Computed values

| Compound | Symmetry | System | Method | Remark | Result | expt. |
|---|---|---|---|---|---|---|
| c-BAs | - | - | HSE06 hybrid DFT | - | computed smallest direct gap 4.106 eV | smallest direct gap 4.12 eV (zinc blende, 300 K, spectroscopic ellipsometry) |
| trigonal NbZnF$_{6}$ | #149 | - | MACE-MPA-0 (machine-learned potential) | - | volume 14 Å³/atom | - |
| orthorhombic VCsTe$_{3}$ | #20 | - | DFT (PBEsol) | - | lowest optical phonon at the zone centre (negative if imaginary) 36.25 cm⁻¹ | - |
| Hf5W | P4/mmm | - | PET-OMat-S (machine-learned potential) | - | formation energy 0.1 eV/atom | - |
| trigonal Zn$_{3}$BeS$_{3}$Te | #156 | - | DFT (PBEsol) | - | formation energy -0.7 eV/atom | - |
| Nb4N5 | I4/m | - | LAK | - | density of states within about 0.2 eV of the Fermi level 0.201 states/eV per atom | - |
| orthorhombic AlGa$_{3}$P$_{2}$As$_{2}$ | #42 | - | DFT (PBEsol) | without LO-TO splitting | highest zone-center phonon 410 cm-1 | - |
| rhombohedral Zn$_{3}$Cd$_{3}$MgSe$_{7}$ | #160 | - | r2SCAN meta-GGA | - | lowest optical phonon at the zone centre (negative if imaginary) 21.90 cm⁻¹; mean lattice thermal conductivity at 300 K 5.114 W/(m K); lattice thermal conductivity across the c axis at 300 K 5.623 W/(m K); lattice thermal conductivity along the c axis at 300 K 4.096 W/(m K); mean lattice thermal conductivity at 300 K with a single isotope of each element 5.257 W/(m K) | - |
| rhombohedral Zn$_{4}$Mg$_{3}$O$_{7}$ | #160 | under biaxial strain of +3% in the (0001) plane, other dimensions fixed | DFT (PBEsol) | - | lowest optical phonon at the zone centre (negative if imaginary) 48.97 cm⁻¹ | - |
| rhombohedral ZrSn$_{2}$Se$_{6}$ | #148 | - | rVV10 | without LO-TO splitting | highest zone-center phonon 218 cm-1 | - |
| tetragonal Cu$_{2}$ZrCa | #123 | - | DFT (PBEsol) | - | resistivity times mean free path, ρλ (along c) 32.43 10⁻¹⁶ Ω m²; Poisson's ratio (Hill average) 0.302; longitudinal speed of sound in a polycrystal 4.512 km/s; transverse speed of sound in a polycrystal 2.403 km/s; elastic Debye temperature 299.4 K | - |
| cubic HfLi$_{3}$NaS$_{4}$ | #215 | - | MACE-MPA-0 (machine-learned potential) | - | formation energy -1.4 eV/atom | - |
| hexagonal CuPtW | #187 | same cell size and shape as NbPtCu | r²SCAN+SOC | - | density of states within about 0.2 eV of the Fermi level 0.422 states/eV per atom; mean Fermi velocity 5.443 10⁵ m/s | - |
| orthorhombic NaH$_{2}$N | #59 | - | PBEsol+D3(BJ) | - | mean electronic relative permittivity 2.978; long-wavelength refractive index (mean over directions) 1.726 | - |
| Ruddlesden–Popper Cd$_{2}$Cs$_{3}$Cl$_{7}$ | - | - | r2SCAN meta-GGA | - | volume 32 Å³/atom | - |
| rhombohedral FeMnO$_{3}$ | #146 | - | r2SCAN meta-GGA | - | formation energy -1.9 eV/atom | - |